Task: estimate the PBE result for monoclinic LuGaO3 [C2/m].
Answer: density 8.021 g/cm^3, mean nearest-neighbour distance 1.997 Å, cell length a 11.32 Å, unit-cell parameter b 3.210 Å, angle between the a and c axes of the conventional cell 105.2 degrees and average of the 6 shortest interatomic distances from the Lu site 2.217 Å
Experiment gives LuGaO3 (phase not stated) a density of 8.8 g/cm³.

Task: estimate the r2SCAN result for orthorhombic HfGeTe4 [Cmc21].
Answer: density 6.791 g/cm^3, mean nearest-neighbour distance 2.736 Å, cell length a 4.013 Å, unit-cell parameter b 16.73 Å, unit-cell edge length c 11.09 Å and average of the 8 shortest interatomic distances from the Hf site 2.967 Å
Measurements on HfGeTe4 (Cmc21) find a density of 7.35 g/cm³ (orthorhombic, 113 K, X-ray density) and a = 3.979, b = 15.953, c = 10.973 Å (290 K, diffraction, on the paper's own axes).

Task: estimate the PBEsol result for gamma-MoC [P-6m2].
Answer: density 8.842 g/cm^3, mean nearest-neighbour distance 2.179 Å, cell length a 2.889 Å, unit-cell edge length c 2.804 Å and average of the 6 shortest interatomic distances from the C site 2.179 Å
In experiments on it, the density is 8.65 g/cm³ (γ, hexagonal) and a = 2.893 Å (simple hexagonal).

Q: What does PBEsol give for cubic CaTi2SnO6 [Fm-3m]?
A: The density is 5.022 g/cm^3, the mean nearest-neighbour distance is 2.095 Å, the cell length a is 7.740 Å and the average of the 12 shortest interatomic distances from the Ca site is 2.736 Å.